RuNbO4 (I41md) / HISS / largest atomic spin magnetic moment 0.721 μB
thallium iron bromide TlFeBr3 (Pnma), (010) facet, 7.6 Å thick film / PBEsol / largest atomic spin magnetic moment 3.339 μB
titanium vanadium oxide TiVO4 (I41md) / HSE06 / largest atomic spin magnetic moment 0.990 μB
cesium iridium oxide Cs4IrO4 (C2/m) / HSEsol (remark: doubtful: the run may have ended in a false, metastable or unconverged electronic or spin state) / largest atomic spin magnetic moment 0.492 μB
calcium cobalt fluoride CaCoF5 (C2/c) / r2SCAN+rVV10 (remark: not the ground state) / largest atomic spin magnetic moment 3.180 μB
α-PbO2-type GeO2 (Pbcn), Ru substituting for Ge, 1 in 8 / r2SCAN (remark: doubtful) / largest atomic spin magnetic moment 1.239 μB
copper niobium oxide Cu3Nb2O8 (P-1) / r2SCAN+D3(BJ) (remark: not the ground state) / largest atomic spin magnetic moment 0.683 μB [expt.: ordered moment 0.69 μB (triclinic, polar helicoidal magnetic phase, powder, for Cu, 1.6 K)]
Ag3MnP2O8 (P-1) / PBEsol / largest atomic spin magnetic moment 3.306 μB